1. gadolinium hydride GdH3 (P6_3/mmc, #194), -1% biaxial strain in the (0001) plane: PET-OMat-S (machine-learned potential) mean atomic volume 9.9 Å^3/atom; vs observed: unstrained GdH3 (P-3c1): volume = 10.13 Å³/atom (diffraction)
2. calcium gold gallium germanide Ca2Au4GaGe3 (P-4m2, #115), +0.5% uniaxial strain along [001]: DFT (PBEsol) mean atomic volume 20.2 Å^3/atom
3. HZnOF (Pmn21): hybrid DFT (HSE06) mean atomic volume 9.2 Å^3/atom; vs observed: HZnOF (Pnma): volume = 9.38 Å³/atom (diffraction)
4. InB2P2Sb (P3m1, #156): DFT (PBEsol) mean atomic volume 17.9 Å^3/atom